DFT results

Task: estimate the HISS+SOC result for Ti3TaNb2W3Al3 (No. 44) (biaxially strained by -1% in the (001) plane).
Answer: average volume per atom 16.1 Å³/atom

As measured, FePt (P4/mmm) has a volume of 13.80 Å³/atom (diffraction).
Task: estimate the r2SCAN+rVV10 result for L10 FePt (No. 123).
Answer: average volume per atom 13.8 Å³/atom

Task: estimate the r2SCAN+D3(BJ)-ATM result for AcLuTe3 (Cmcm).
Answer: average volume per atom 34.1 Å³/atom

Measurements on AuCu (P4/mmm) find a volume of 14.39 Å³/atom (diffraction).
Task: estimate the MS0 result for AuCu (I41/amd).
Answer: average volume per atom 14.1 Å³/atom

Task: estimate the HSE06+D3(BJ) result for 2H-NbS2 (+1% uniaxial strain parallel to [11-20]).
Answer: average volume per atom 17.8 Å³/atom

Q: What does DFT (PBEsol) give for Fe5Si (No. 65) (remark: doubtful: it relaxed to a cell whose proportions differ from the given one's by over 8%)?
A: The average volume per atom is 10.6 Å³/atom.

Q: What does MS-B86bl give for Na2SrMgBi2 (No. 115)?
A: The average volume per atom is 35.4 Å³/atom.

Task: estimate the r2SCAN+D3(BJ) result for InGaSe3 (No. 194).
Answer: average volume per atom 24.5 Å³/atom

Q: What does r2SCAN+D3(BJ) give for Ag2HfWO6 (No. 148)?
A: The average volume per atom is 12.1 Å³/atom.

Task: estimate the DFT (PBEsol) result for ordered Ta0.5Nb0.5WMo4 (No. 2) (biaxially strained by +1.2% in the (100) plane).
Answer: average volume per atom 15.9 Å³/atom

Task: estimate the HSE06 hybrid DFT result for CuPd2Sn (No. 225).
Answer: average volume per atom 15.5 Å³/atom

Task: estimate the DFT (PBEsol) result for ZrTaNiSi3 (No. 38).
Answer: average volume per atom 15.2 Å³/atom